Calculated properties

Within PET-OMat-S (machine-learned potential), HfGe3O8 (Cmmm) is found to have a mean atomic volume of 11 Å^3/atom.

GeS₂ (Ibam) (-2.4% biaxial strain in the (001) plane) was studied in PET-OMat-S+D3(BJ) (machine-learned potential) (remark: doubtful: it relaxed to a cell whose proportions differ from the given one's by over 8%), where its mean atomic volume equals 24 Å^3/atom. In experiments on unstrained GeS2 (I-42d), the volume is 22.88 Å³/atom (diffraction).

Within Stillinger-Weber (force field), ordered Hg₀.₅Zn₀.₅S₀.₅Se₀.₅ (P3m1) (-3.6% biaxial strain in the (10-10) plane) is found to have a mean atomic volume of 23 Å^3/atom.

In3BN4 (P3m1) was studied in r2SCAN, where its mean atomic volume equals 13 Å^3/atom.

Within rVV10, ordered Sn₀.₅Ge₀.₅O (P4/nmm) (+1.5% biaxial strain in the (001) plane) is found to have a mean atomic volume of 17 Å^3/atom.

Within PET-OMAD-S+D3(BJ) (machine-learned potential), ordered Hf₀.₅Zr₀.₅S₀.₅Se₁.₅ (P3m1) (+1.5% biaxial strain in the (0001) plane) is found to have a mean atomic volume of 22 Å^3/atom.

elpasolite-type Cs₂AgInF₆ was studied in PBE+D3(BJ), where its mean atomic volume equals 19 Å^3/atom.

Pb₂SnTiO₆ (Pmm2) was studied in LDA, where its mean atomic volume equals 13 Å^3/atom.

Within MACE-MPA-0 (machine-learned potential), LiAu7O4 (C2/m) is found to have a mean atomic volume of 17 Å^3/atom.

Within PBE+D3(BJ), TaW₃S₄Se₄ (P3m1) (-1.5% uniaxial strain along [1-100]) is found to have a mean atomic volume of 19 Å^3/atom.

La₂PbTiO₆ (R3̄) was studied in PBE+U, where its mean atomic volume equals 15 Å^3/atom.

Within PET-OMat-S (machine-learned potential), Au₅Ga (R32) is found to have a mean atomic volume of 18 Å^3/atom.

HfWO₄ (P4/mmm) (+1% biaxial strain in the (110) plane) was studied in PBE, where its mean atomic volume equals 11 Å^3/atom.

Within GFN1-xTB (tight binding), ordered Si₀.₃₇₅Ge₀.₆₂₅ (P4̄3m) is found to have a mean atomic volume of 23 Å^3/atom.

Within PBEsol, Ti7CN6 (R-3m) (-1.2% uniaxial strain along [1-100]) is found to have a mean atomic volume of 9 Å^3/atom.

ordered Sn₀.₂₅Ge₀.₂₅Si₀.₅O₂ (C2) (+1% uniaxial strain along [100]) was studied in PBE, where its mean atomic volume equals 16 Å^3/atom.

Within PBE, Na3CaYSe4 (P-43m) is found to have a mean atomic volume of 31 Å^3/atom.

Within PET-OMat-S (machine-learned potential), ordered Hg₀.₅Zn₀.₅S₀.₅Te₀.₅ (P3m1) is found to have a mean atomic volume of 28 Å^3/atom.

Ba₃GaPO₇ (P6₃mc) was studied in PBE, where its mean atomic volume equals 19 Å^3/atom.

Within PBE, Nb₂MoRu₉ (P4/mmm) (at 6 GPa) is found to have a mean atomic volume of 14 Å^3/atom.

Within PBEsol, ordered In₀.₅Ga₀.₅P₀.₅Sb₀.₅ (Pmm2) is found to have a mean atomic volume of 27 Å^3/atom.

ilmenite-type MnSnO₃ (-3% biaxial strain in the (0001) plane) was studied in PBEsol, where its mean atomic volume equals 12 Å^3/atom. Experiment gives unstrained MnSnO3 (R-3) a volume of 12.02 Å³/atom (diffraction).

ScTaC₂ (R3̄m) was studied in SevenNet-0 (machine-learned potential), where its mean atomic volume equals 12 Å^3/atom.

Within LDA, D022 VNi₃ (at 6 GPa) is found to have a mean atomic volume of 10 Å^3/atom. Measurements on VNi3 (I4/mmm) at ambient pressure find a volume of 11.31 Å³/atom (diffraction).